Task: estimate the PBEsol result for Nb2CN (space group P3m1).
Answer: lattice constant a 3.266 Å, lattice constant c 5.778 Å, density 6.592 g/cm³, mean distance to the nearest neighbour 2.018 Å and shortest distance between two atoms 2.016 Å

Task: estimate the r2SCAN result for Sb substituting for S (site 6 of 6) in MgZn7S6Se2 (space group P3m1) (16.7% Sb).
Answer: lattice constant a 3.896 Å, lattice constant c 26.26 Å, mean distance from the doped site to its 4 nearest neighbours 2.626 Å and change in volume per atom 4.251 %

Q: What does PBE give for magnesium incorporated on the aluminum sublattice in ordered Ga0.5Al0.5N (space group Pmc2_1) (1-in-8 replacement)?
A: The lattice constant a is 3.191 Å, the lattice constant b is 5.521 Å, the lattice constant c is 5.164 Å, the mean distance from the doped site to its 4 nearest neighbours is 2.057 Å and the change in volume per atom is 1.490 %.

Q: What does r²SCAN+D3(BJ) give for Hf2ZrS5Se (space group P3m1)?
A: The lattice constant a is 3.660 Å and the lattice constant c is 17.72 Å.

Task: estimate the PBEsol result for ordered Ga0.6Al0.4As0.4Sb0.6 (space group Cm).
Answer: lattice constant a 21.82 Å, lattice constant b 4.211 Å, lattice constant c 5.941 Å, density 4.919 g/cm³, mean distance to the nearest neighbour 2.521 Å and β of the conventional cell 105.8 °

Task: estimate the PBEsol result for B substituting for C in Si2CGe (space group R3m) (1 in 7) (remark: doubtful).
Answer: lattice constant a 3.418 Å, lattice constant c 17.91 Å, mean distance from the doped site to its 4 nearest neighbours 2.059 Å and change in volume per atom 3.174 %

Task: estimate the PBEsol result for molybdenum platinum silicide (MoPt2Si3) (space group Pmc2_1).
Answer: lattice constant a 3.493 Å, lattice constant b 9.139 Å and lattice constant c 5.465 Å
As measured, it has a = 3.484, b = 9.151, c = 5.482 Å (293 K, diffraction, on the paper's own axes).

Q: What does PBEsol give for CaZrCo4Si4 (space group C2/m)?
A: The lattice constant a is 10.32 Å, the lattice constant b is 3.783 Å and the lattice constant c is 7.547 Å.

Q: What does PBE give for zirconium incorporated on the yttrium sublattice in M'-YTaO4 (1-in-4 replacement)?
A: The lattice constant a is 5.105 Å, the lattice constant b is 5.486 Å, the lattice constant c is 5.287 Å, the mean distance from the doped site to its 8 nearest neighbours is 2.294 Å and the change in volume per atom is -2.079 %.

Q: What does PBE+D3(BJ) give for Ga2GeSe (space group R3m)?
A: The lattice constant a is 4.115 Å and the lattice constant c is 19.77 Å.

Task: estimate the PBEsol result for In4Al2P5As (space group Pm).
Answer: lattice constant a 7.077 Å, lattice constant b 4.079 Å, lattice constant c 9.985 Å, density 4.281 g/cm³, mean distance to the nearest neighbour 2.449 Å and mean distance from As to its 4 nearest neighbours 2.569 Å

Q: What does PBEsol give for BC2N (space group P222_1) (ε_biaxial = -0.8%, strain plane (010))?
A: The lattice constant a is 3.553 Å, the lattice constant b is 3.639 Å and the lattice constant c is 3.559 Å.

Q: What does PBEsol give for Si3CGe2 (space group Imm2) (under +1.6% of biaxial strain in the (001) plane (on the ordered crystal's own axes))?
A: The lattice constant a is 3.657 Å, the lattice constant b is 11.12 Å and the lattice constant c is 5.094 Å.

Task: estimate the PBE+D3(BJ) result for P substituting for S (site 3 of 4) in Sn2S2SeTe (space group P3m1) (1 in 12).
Answer: lattice constant a 3.787 Å, lattice constant c 24.14 Å, mean distance from the doped site to its 3 nearest neighbours 2.595 Å and change in volume per atom -0.513 %

Task: estimate the PBE result for Al5PAs2Sb2 (space group P1).
Answer: lattice constant a 4.155 Å, lattice constant b 5.881 Å and lattice constant c 11.00 Å

Task: estimate the PBEsol result for hafnium platinum nickel germanide (Hf2PtNiGe2) (space group R3m).
Answer: lattice constant a 4.207 Å and lattice constant c 20.62 Å

Task: estimate the PBE result for C11b TaNi2.
Answer: lattice constant a 3.176 Å, lattice constant c 7.891 Å, density 12.45 g/cm³, mean distance to the nearest neighbour 2.600 Å and shortest distance between two atoms 2.600 Å
When it is measured, a = 3.16, c = 7.95 Å (diffraction).

Task: estimate the PBEsol result for a two-dimensional crystal of GeBiSbTe4.
Answer: lattice constant a 4.219 Å and height between the outermost atoms 11.00 Å

Q: What does PBEsol give for vanadium incorporated on the hafnium sublattice in cubic Laves phase HfZn2 (1-in-8 replacement)?
A: The lattice constant a is 7.185 Å, the mean distance from the doped site to its 16 nearest neighbours is 2.986 Å and the change in volume per atom is -1.685 %.

Task: estimate the PBE result for hafnium tungsten oxide (HfWO5) (space group Pm) ((100) biaxial strain ε∥ = +2%, ordered-cell indexing).
Answer: lattice constant a 3.890 Å, lattice constant b 3.902 Å and lattice constant c 6.793 Å

Task: estimate the r2SCAN result for ordered ZnSi0.5Ge0.5As2 (space group I-4).
Answer: lattice constant a 5.645 Å and lattice constant c 11.04 Å

Q: What does PBE give for antifluorite Na2Te?
A: The lattice constant a is 7.321 Å, the density is 2.938 g/cm³, the mean distance to the nearest neighbour is 3.170 Å and the shortest distance between two atoms is 3.170 Å.
Measurements on Na2Te (Fm-3m) find a = 7.33 Å (CaF2 type) and a density of 2.9 g/cm³.

Q: What does PBEsol give for indium incorporated on the cadmium sublattice in ordered Mg0.5Cd0.5S0.5Te0.5 (space group R3m) (1-in-7 replacement)?
A: The lattice constant a is 4.342 Å, the lattice constant c is 21.09 Å, the mean distance from the doped site to its 4 nearest neighbours is 2.692 Å and the change in volume per atom is 1.243 %.

Task: estimate the PBEsol result for zirconium platinum germanide (ZrPtGe2) (space group Pmn2_1).
Answer: lattice constant a 4.077 Å, lattice constant b 6.187 Å, lattice constant c 5.511 Å, density 10.31 g/cm³, mean distance to the nearest neighbour 2.588 Å and shortest distance between two atoms 2.532 Å

Q: What does PBE+D3(BJ) give for bromine incorporated on the selenium sublattice (site 3 of 4) in VSSe (space group P3m1) (25% Br substitution)?
A: The lattice constant a is 3.209 Å, the lattice constant c is 24.10 Å, the mean distance from the doped site to its 3 nearest neighbours is 2.519 Å and the change in volume per atom is 0.587 %.

Task: estimate the PBEsol result for NbWGeSi3 (space group Pm).
Answer: lattice constant a 4.642 Å, lattice constant b 4.602 Å and lattice constant c 8.004 Å

Q: What does r2SCAN give for sulfur incorporated on the boron sublattice in rhenium boride (Re7B3) (space group P6_3mc) (8.33% S substitution)?
A: The lattice constant a is 7.526 Å, the lattice constant c is 4.924 Å, the mean distance from the doped site to its 6 nearest neighbours is 2.304 Å and the change in volume per atom is 1.271 %.

Task: estimate the PBEsol result for O substituting for N (next to 1 In, 4 Sc and 1 Y) in YSc2InN4 (space group I4/mmm) (1 in 16).
Answer: lattice constant a 4.635 Å, lattice constant c 9.215 Å, mean distance from the doped site to its 6 nearest neighbours 2.357 Å and change in volume per atom -0.237 %

Q: What does PBEsol give for hafnium incorporated on the lutetium sublattice in potassium lutetium sulfide (KLuS2) (space group C2/m) (25% Hf doping, -1.5% biaxial strain in the (10-10) plane)?
A: The lattice constant a is 6.683 Å, the lattice constant b is 3.850 Å, the lattice constant c is 7.466 Å, the mean distance from the doped site to its 6 nearest neighbours is 2.589 Å and the change in volume per atom is -2.150 %.

Task: estimate the r2SCAN result for lutetium incorporated on the lanthanum sublattice (site 1 of 2) in ordered LaTa0.5Nb0.5O4 (space group P2) (1-in-4 replacement).
Answer: lattice constant a 5.242 Å, lattice constant b 5.641 Å, lattice constant c 5.432 Å, mean distance from the doped site to its 8 nearest neighbours 2.398 Å and change in volume per atom -3.442 %

Task: estimate the PBEsol result for a (11-20) slab of Th-Hg compound ThHg2 (~7 Å thick).
Answer: lattice constant a 7.401 Å, lattice constant b 8.363 Å, mean distance to the nearest neighbour 3.028 Å and height between the outermost atoms 5.313 Å

Task: estimate the PBE result for B substituting for Si (site 3 of 5) in 15R-SiC (space group R3m) (1 in 20).
Answer: lattice constant a 3.077 Å, lattice constant c 37.80 Å, mean distance from the doped site to its 4 nearest neighbours 1.769 Å and change in volume per atom -1.627 %